Computed values

## ZnO (space group F-43m), (110) surface, 6.5 Å film
PBE+D4 results
IP: 6.03 eV
experimental value: ZnO (P63mc): ionisation energy 7.82 eV (photoemission threshold)

## In5As3Sb2 (space group I-4m2), (100) surface, 6.7 Å film
PBE+D4 results
IP: 4.57 eV

## Cd2SSe (space group R3m), (11-20) surface, 4.2 Å film
HSE06@PBE results
IP: 6.42 eV

## monoclinic BiS3Sb (space group C2/m), sheet, 2 monolayers
r²SCAN+D3(BJ) results
IP: 5.87 eV

## Si(001) surface, d_slab = 10.9 Å, hydrogen termination
vdW-DF-cx results
IP: 5.06 eV

## CdHg2Te3 (space group P3m1), (11-20) surface, 9.2 Å film
DFT (PBEsol) results
IP: 5.02 eV

## tetragonal HfO2(100) surface (space group P42/nmc), film thickness 9.0 Å
DFT (PBE) results
IP: 5.03 eV

## tetragonal O2Zr(100) surface, film thickness 3.6 Å
HSEsol results
IP: 7.20 eV

## 3R-MoTe2, sheet, 2 monolayers
r2SCAN meta-GGA results
remark: doubtful
IP: 4.95 eV
experimental value: MoTe2 (P63/mmc): ionisation energy 4.9 eV ((0001) face, photoemission)

## A-type O3Y2(0001) surface (space group P-3m1), film thickness 5.9 Å
r2SCAN meta-GGA results
IP: 6.67 eV

## Si2AsP (space group Cm), sheet, 1 layer
PBE+D4 results
remark: doubtful
IP: 5.71 eV

## Li2O (space group Fm-3m), (111) surface, 16.0 Å film
DFT (PBE) results
IP: 3.94 eV

## Ga2Al3As4Sb (space group R3m), (11-20) surface, 6.2 Å film
DFT (PBE) results
IP: 5.10 eV

## TiO2(B) (space group C2/m), (100) surface, 5.9 Å film
rev-vdW-DF2 results
IP: 8.09 eV
experimental value: TiO2 (phase not stated): ionisation energy 7.3 eV

## Ba3GaN3, (0001) film, about 8 Å thick (on the ordered crystal's own axes), with Al for the outermost Ga
r2SCAN meta-GGA results
IP: 2.93 eV

## beta-Mn2O7V2(010) surface (space group C2/m), film thickness 8.5 Å
r2SCAN meta-GGA results
IP: 5.25 eV
experimental value: Mn2O7V2 (phase not stated): ionisation energy 5.5 eV (n-type film, UPS)

## monoclinic F6K2MgMn(110) surface (space group C2/m), film thickness 9.3 Å
DFT (PBE) results
IP: 3.63 eV

## SnSi3 (space group R3m), (11-20) surface, 6.1 Å film, hydrogen-capped
DFT-LDA results
IP: 4.96 eV

## hexagonal MgTe(10-10) surface (space group P6422), film thickness 14.2 Å
MS2 results
IP: 5.91 eV

## monoclinic SeTe5(100) surface (space group C2), film thickness 17.6 Å
r²SCAN+rVV10 results
IP: 5.31 eV

## monoclinic AlCl3 (space group C2/m), sheet, 2 monolayers
r²SCAN+D4 results
IP: 8.21 eV

## SiGeC2 (space group P-4m2), (100) surface, 7.9 Å film, hydrogen-capped
SCAN results
IP: 4.89 eV

## 3R-MoS2, sheet, number of layers: 1
DFT-LDA results
IP: 6.04 eV
experimental value: MoS2 (2H monolayer, P63/mmc): ionisation energy 6.02 eV (monolayer, UPS)

## Si3GeSn2 (space group P3m1), (11-20) surface, 6.1 Å film, hydrogen-capped
DFT (PBEsol) results
IP: 4.77 eV